compound	symmetry	case	method	remark	result	measured
monoclinic MgCd₃SSe₃(010) slab	Cm, monoclinic	thickness t = 10.6 Å	DFT-LDA	-	computed band gap 1.58 eV	-
orthorhombic calcium gallium oxide Ca₂Ga₂O₅	Ima2, orthorhombic	Se_O (6-fold site), sublattice concentration 1/20	PBEsol+D3(BJ)	doubtful: it includes the strain energy of another functional's geometry	substitution energy 5.61 eV	-
tetragonal Sc₄BiTeSe₂	I4̄m2, tetragonal	-	MS0	-	density of states within about 0.4 eV of the Fermi level 0.561 states/eV per atom	-
orthorhombic hafnium zirconium iron arsenide Hf₅ZrFeAs₂	Amm2, orthorhombic	-	PET-OMat-S (machine-learned potential)	-	transverse speed of sound in a polycrystal 2.301 km/s; elastic Debye temperature 287.1 K	-
hexagonal indium copper gallium oxide InCuGa₂O₄(112̄0) slab	P6̄m2, hexagonal	thickness t = 6.0 Å	DFT (PBEsol)	-	mean distance to the nearest neighbour 1.914 Å; distance between the film's outermost nuclei 4.719 Å; shortest distance between two atoms 1.828 Å	-
tetragonal Sr₂Ti₂As₂OF₂(100) slab	I4/mmm, tetragonal	thickness t = 8.0 Å	r2SCAN meta-GGA	-	surface energy 1.12 J/m²	-
tetragonal intermetallic Ti₄CrPd₃	P4/mmm, tetragonal	-	DFT (PBEsol)	-	elastic constant C33 211.6 GPa; elastic constant C44 69.87 GPa; Poisson's ratio (Hill average) 0.376; longitudinal speed of sound in a polycrystal 5.428 km/s; transverse speed of sound in a polycrystal 2.420 km/s; elastic Debye temperature 331.9 K	-
galena (PbS)	Fm-3m	Sb substituting for S, 12.5% Sb	B3PW91	doubtful	net spin moment of the cell 0.000 μB; largest spin moment on one atom 0.000 μB	-
monoclinic intermetallic Ti₂TaAl₉	C2/m, monoclinic	-	r2SCAN+SOC	-	computed band gap 0.00 eV	-
Ca2Pd4AgSb3	P-4m2	-	r2SCAN meta-GGA	-	lattice constant a 4.499 Å; lattice constant c 10.81 Å	-
Ba5Sr4Mg	P4/mmm	-	MACE-MPA-0 (machine-learned potential)	-	formation energy 0.00 eV per atom	-
ThSb	Pm-3m	(110) surface, 10.8 Å film	r2SCAN meta-GGA	-	work function 3.54 eV	-
orthorhombic CsPO₂H₂	Pnma, orthorhombic	-	r2SCAN meta-GGA	-	formation energy -1.44 eV per atom	-
Ti3ZnC	R-3m	-	r2SCAN meta-GGA	-	density of states within about 0.4 eV of the Fermi level 0.568 states/eV per atom	-
chalcopyrite ZnSiP₂	I4̄2d, tetragonal	-	HSE06 hybrid DFT	-	volume 19.0 Å³ per atom	-
monoclinic Zn₂Sn₂P₃Sb	C2, monoclinic	-	DFT (PBEsol)	-	computed widest gap near the Fermi level 0.273 eV; computed gap between filled and empty levels 0.273 eV	-
monoclinic Co₂Ni₆SiGe₃	Pm, monoclinic	Si_Co⁰ (next to 3 Ge, 8 Ni and 2 Si), 24-atom supercell, elemental reference states	optB88-vdW	doubtful: it includes the strain energy of another functional's geometry	formation energy 1.81 eV	-
tetragonal intermetallic FeCo₅Zn₂	I4/mmm, tetragonal	-	MS1	doubtful: it includes the strain energy of another functional's geometry	formation energy -0.13 eV per atom	-
monoclinic lithium manganese fluoride LiMnF₄	P2₁/c, monoclinic	-	r2SCAN meta-GGA	-	largest spin moment on one atom 3.427 μB	-
hexagonal copper selenide CuSe₂	P6₃/mmc, hexagonal	-	HSE06 hybrid DFT	-	computed band gap 0.00 eV	CuSe2 (Pa-3): band gap = 0 eV (a metal, no gap)
monoclinic Nb₂Mo₃S₇Se₃	Cm, monoclinic	isolated sheet, 2-layer-thick film	r2SCAN+D3(BJ)	-	computed band gap 0.00 eV	-
cubic intermetallic UCo	I2₁3, cubic	-	HSE06 hybrid DFT	doubtful: it includes the strain energy of another functional's geometry	formation energy 0.01 eV per atom	-
NiAs-type PtSn	P63/mmc	Si substituting for Pt, 1 in 16	DFT (PBEsol)	-	density of states within about 0.4 eV of the Fermi level 0.399 states/eV per atom	-
MgCu5	-	(110) film, about 10 Å thick ({311} on the underlying cubic axes), with Au for the outermost Cu	SOGGA	-	density of states within about 0.2 eV of the Fermi level 0.283 states/eV per atom	-
monoclinic intermetallic Co₂Ag₃Al₃	Cm, monoclinic	-	HSE03	-	density of states within about 0.2 eV of the Fermi level 0.240 states/eV per atom; spin polarisation near the Fermi level -7.96 %; largest spin moment on one atom 1.895 μB	-
cubic barium tantalum oxide Ba₃Ta₄O₁₂	Im3̄m, cubic	Sb_Ta, sublattice concentration 1/8	r2SCAN meta-GGA	doubtful	substitution energy 5.29 eV	-
rhombohedral Pb₂Sn₂SeTe₃(101̄0) slab	R3̄m, rhombohedral	thickness t = 6.4 Å	PET-OMat-S (machine-learned potential)	-	surface energy 0.29 J/m²	-
ZrTi2Te6	P-31m	-	DFT-LDA	-	density of states within about 0.4 eV of the Fermi level 0.515 states/eV per atom	-
monoclinic As₂Se₃	C2/m, monoclinic	Co_As (3-fold site), sublattice concentration 1/12	DD-RSH-CAM	-	computed widest gap near the Fermi level 1.188 eV; computed gap between filled and empty levels 1.188 eV	undoped As2Se3 (amorphous): optical gap = 1.76 eV (Tauc plot)
hexagonal titanium niobium germanide TiNbGe	P6̄2m, hexagonal	-	MACE-MPA-0 (machine-learned potential)	-	lowest optical phonon at the zone centre (negative if imaginary) 125.0 cm⁻¹	-
hexagonal intermetallic Mg₄LaCu	P6̄2m, hexagonal	Ca_Mg (next to 2 Cu, 2 La and 8 Mg), sublattice concentration 1/24	r2SCAN meta-GGA	-	substitution energy 0.58 eV	-
rhombohedral intermetallic PdNi₇	R3̄m, rhombohedral	-	r2SCAN meta-GGA	-	density of states within about 0.2 eV of the Fermi level 1.241 states/eV per atom; spin polarisation near the Fermi level -75.94 %; largest spin moment on one atom 0.837 μB	-